{"formula": "KBrCl₂", "sg": "No. 166", "xc": "r2SCAN", "harmonic average of the effective mass of holes over crystal directions [mₑ]": 1.828, "modulus of rigidity (Hill average) [GPa]": 3.80, "Hill-averaged Young's modulus [GPa]": 10.50, "C11 [GPa]": 19.21, "C12 [GPa]": 14.45}
{"formula": "MgCd2Zn3S6", "sg": "P3m1", "xc": "mBJ", "harmonic average of the effective mass of holes over crystal directions [mₑ]": 0.810}
{"formula": "SrGa₂Se₄", "sg": "No. 97", "xc": "PBEsol", "harmonic average of the effective mass of holes over crystal directions [mₑ]": 0.668, "modulus of rigidity (Hill average) [GPa]": 20.89, "Hill-averaged Young's modulus [GPa]": 51.99, "C11 [GPa]": 51.04, "C12 [GPa]": 22.34, "C13 [GPa]": 18.11}
{"formula": "MgCd₃S₃Te", "sg": "No. 31", "xc": "PBEsol", "remark": "doubtful", "harmonic average of the effective mass of holes over crystal directions [mₑ]": 0.423}
{"formula": "HPbSeCl", "sg": "C2/m", "xc": "r²SCAN+rVV10", "harmonic average of the effective mass of holes over crystal directions [mₑ]": 0.713, "frequency of the highest optical mode at Γ in the computed cell [cm^-1]": 2386}
{"formula": "K₂TaSBr₅", "sg": "No. 107", "xc": "rev-vdW-DF2", "remark": "doubtful", "harmonic average of the effective mass of holes over crystal directions [mₑ]": 1.115}
{"formula": "CsScTe₂", "sg": "No. 166", "xc": "PBEsol", "harmonic average of the effective mass of holes over crystal directions [mₑ]": 0.273, "modulus of rigidity (Hill average) [GPa]": 18.79, "Hill-averaged Young's modulus [GPa]": 47.19, "C11 [GPa]": 54.72, "C12 [GPa]": 16.20}
{"formula": "Li2PbI4", "sg": "C2/m", "xc": "r2SCAN", "harmonic average of the effective mass of holes over crystal directions [mₑ]": 0.795}
{"formula": "defect chalcopyrite CdGa2S4", "sg": "I-4", "lab value": "hole mass 0.59 m_e (single crystal, 10 K, analysis of measured exciton spectra)", "xc": "LDA", "harmonic average of the effective mass of holes over crystal directions [mₑ]": 0.414}
{"formula": "Mg2Hg2Te3Se", "sg": "Cm", "xc": "PBEsol", "harmonic average of the effective mass of holes over crystal directions [mₑ]": 0.202, "modulus of rigidity (Hill average) [GPa]": 13.19, "Hill-averaged Young's modulus [GPa]": 35.70, "frequency of the highest optical mode at Γ in the computed cell [cm^-1]": 284.5, "mixing energy relative to MgHgSe₂ and MgHgTe₂ in the Cm structure [meV atom⁻¹]": -11.15, "Poisson's ratio from the Hill-averaged bulk and shear moduli": 0.353}
{"formula": "GaAlNAs", "sg": "No. 9", "xc": "TM", "harmonic average of the effective mass of holes over crystal directions [mₑ]": 1.183}
{"formula": "KMgAgTe₂", "sg": "No. 119", "xc": "HSE06", "remark": "doubtful", "harmonic average of the effective mass of holes over crystal directions [mₑ]": 0.731}
{"formula": "In₂S₂Se", "sg": "No. 9", "xc": "r²SCAN+SOC", "harmonic average of the effective mass of holes over crystal directions [mₑ]": 0.698}
{"formula": "AgCuGa₂S₂Te₂", "sg": "No. 5", "xc": "r2SCAN", "harmonic average of the effective mass of holes over crystal directions [mₑ]": 0.250}
{"formula": "BeCdHgSe3", "sg": "Cm", "xc": "PBEsol+D3", "harmonic average of the effective mass of holes over crystal directions [mₑ]": 0.144}
{"formula": "Zn₆GeO₈", "sg": "No. 225", "xc": "PBEsol", "harmonic average of the effective mass of holes over crystal directions [mₑ]": 0.832, "modulus of rigidity (Hill average) [GPa]": 61.73, "Hill-averaged Young's modulus [GPa]": 164.7, "C11 [GPa]": 227.9, "C12 [GPa]": 133.9, "C44 [GPa]": 74.06}
{"formula": "NaLi₂Au₃C₆", "sg": "No. 155", "xc": "LDA", "harmonic average of the effective mass of holes over crystal directions [mₑ]": 1.871, "modulus of rigidity (Hill average) [GPa]": 23.26, "Hill-averaged Young's modulus [GPa]": 61.62, "frequency of the highest optical mode at Γ in the computed cell [cm^-1]": 2028, "mixing energy relative to LiAuC₂ and NaAuC₂ in the P6̄m2 structure [meV atom⁻¹]": -8.447, "Poisson's ratio from the Hill-averaged bulk and shear moduli": 0.325}
{"formula": "Sr₂AgAuO₄", "sg": "No. 12", "xc": "r²SCAN+D4", "remark": "doubtful", "harmonic average of the effective mass of holes over crystal directions [mₑ]": 1.636}
{"formula": "In₄Ga₃AlP₈", "sg": "No. 115", "xc": "rev-vdW-DF2", "harmonic average of the effective mass of holes over crystal directions [mₑ]": 0.173}
{"formula": "TiAuAl", "sg": "No. 216", "xc": "LAK", "harmonic average of the effective mass of holes over crystal directions [mₑ]": 1.494}
{"formula": "Cs3LiBr4", "sg": "Pm-3m", "xc": "LDA", "remark": "doubtful", "harmonic average of the effective mass of holes over crystal directions [mₑ]": 1.204}
{"formula": "Na₃VS₂Se₂", "sg": "No. 35", "xc": "PBEsol", "remark": "doubtful", "harmonic average of the effective mass of holes over crystal directions [mₑ]": 4.147}
{"formula": "ScGa₂AlN₄", "sg": "No. 156", "xc": "r2SCAN", "harmonic average of the effective mass of holes over crystal directions [mₑ]": 0.621}
{"formula": "ordered Cs₀.₅K₀.₅O", "sg": "No. 15", "xc": "PBEsol", "harmonic average of the effective mass of holes over crystal directions [mₑ]": 3.423, "modulus of rigidity (Hill average) [GPa]": 9.40, "Hill-averaged Young's modulus [GPa]": 25.34, "Poisson's ratio from the Hill-averaged bulk and shear moduli": 0.348, "vL (polycrystal) [km s⁻¹]": 3.246, "isotropic aggregate VS [km s⁻¹]": 1.567}